| formula | space group | system | functional | remark | result | measured |
|---|---|---|---|---|---|---|
| PtNi2Ta | No. 31 | neutral nickel monovacancy, Ni-rich | r²SCAN | - | energy of formation 1.27 eV | - |
| Al7Cu24Ti | No. 225 | - | r²SCAN | - | average volume per atom 12.2 Å^3/atom | - |
| CoFeTa (013) | No. 74 | - | r²SCAN | - | γ_surf 2.84 J/m² | - |
| Sn7Hf8CaS24 | No. 6 | - | r²SCAN+rVV10 | - | average volume per atom 23.3 Å^3/atom | - |
| L12 Ni3Pd | Pm-3m | (221) surface | r²SCAN | - | γ_surf 2.00 J/m² | - |
| Ga2BaTe4 | No. 97 | - | HSE06 | - | net spin moment 0.00 μB/atom | - |
| EuPt2Si2 | I4/mmm | - | r²SCAN | - | highest magnetic moment on any atom 6.72 Bohr magnetons; volume magnetization μ0M 0.00 T; unsigned degree of spin polarisation at EF 0.00 %; ferromagnetic stabilization energy relative to the lowest competing magnetic order -22 meV per magnetic atom | - |
| Al7Sb2Te8 | P1 | - | the study of doping limits (r²SCAN+rVV10, against HSE06's band edges) | - | n-type doping limit below the conduction band minimum 0.59 eV; p-type doping limit above the VBM 0.49 eV; doping limit (lesser of n-type and p-type) 0.49 eV | - |
| SnNiLa2O6 | No. 14 | - | r²SCAN+U | - | net spin moment 0.00 μB/atom | - |
| Hf7YbO6N6 | No. 205 | neutral nitrogen monovacancy | r²SCAN | - | vacancy-induced Δμ_tot 0.00 Bohr magnetons | - |
| PbBaS2 | No. 15 | - | r²SCAN+rVV10 | - | elastic shear modulus 19 GPa; Young modulus 50 GPa | - |
| NaTlF4 | P63mc | - | r²SCAN | - | ρ_calc 6.17 g/cm^3; E_hull (compound itself excluded from the hull) 30 meV atom⁻¹; cohesive energy 3.46 eV atom⁻¹ | - |
| Mg3SbN | No. 221 | - | HSE06 | - | calculated energy band gap 1.43 eV | Mg3SbN (Pm-3m): smallest direct gap 1.3 eV (film, 295 K, optical absorption onset) |
| CdCu2SiS4 | No. 121 | sulfur-site phosphorus | the study of a defect (r²SCAN, against HSE06's band edges, with one trapped carrier's self-interaction removed) | - | mid-gap defect formation energy in the most favourable chemical-potential limit 0.73 eV | - |
| RbYPt4 | R-3m | - | r²SCAN | - | average volume per atom 19.9 Å^3/atom | - |
| LuAlO3 (LuAP) | No. 62 | - | HSE06 | - | calculated Eg (direct) 7.76 eV | - |
| cation-ordered orthorhombic zinc titanium nitride | - | - | HSE06 | - | calculated Eg (direct) 4.05 eV; ρ_calc 4.89 g/cm^3; E_hull (compound itself excluded from the hull) -30 meV atom⁻¹ | - |
| Al12MgBa7KSbO24 | No. 160 | - | r²SCAN | - | ρ_calc 3.42 g/cm^3; cohesive energy 5.91 eV atom⁻¹ | - |
| Ga4GeSb2Te (101) | No. 121 | - | r²SCAN+rVV10 | - | γ_surf 0.77 J/m² | - |
| cubic antiperovskite ZnNi3N (110) | - | no spin | r²SCAN | - | work function φ 4.73 eV | - |
| Hg4Hf5N4 | P-3m1 | - | r²SCAN | - | average volume per atom 16.2 Å^3/atom | - |
| RuTc2V2Ti | No. 65 | - | r²SCAN | - | bulk modulus 254 GPa | - |
| Li2BeSiSe4 | I-4 | - | r²SCAN | - | bulk modulus 44 GPa | - |
| Co2EuB2 | No. 139 | - | r²SCAN | - | average volume per atom 12.8 Å^3/atom | - |
| Be2ZnCdTe4 | No. 82 | - | r²SCAN | - | elastic shear modulus 28 GPa; Young modulus 71 GPa | - |
| ZnBi4SrO12 (001) | No. 11 | - | HSE06, as a correction to r²SCAN+rVV10 | - | E_vac − E_VBM (HSE06) 9.22 eV; E_vac − E_CBM (HSE06, most stable face) 6.95 eV | - |
| TaLaNaKO5 | No. 129 | helium interstitial defect | r²SCAN | in a cell of 18 atoms | binding energy Eb of one inserted He atom -0.62 eV; excess volume of the cell with one added He atom over the pristine cell 3.4 Å³ | - |
| ScCu | Pnma | - | r²SCAN | - | average volume per atom 17.6 Å^3/atom | ScCu (Pm-3m): volume 17.26 Å³/atom (diffraction) |
| Sc4As3Se | No. 187 | - | r²SCAN | - | calculated energy band gap 0.00 eV | - |
| Al3Au2Ti4 | No. 139 | - | r²SCAN | - | enthalpy of formation -0.42 eV atom⁻¹ | - |
| LiTa3Si6N12 | P63/mcm | - | r²SCAN | - | average volume per atom 10.7 Å^3/atom | - |
| SnMg3Li2P4 | No. 121 | - | HSE06 | - | calculated Eg (direct) 2.00 eV; calculated energy gap including spin-orbit interaction 1.98 eV | - |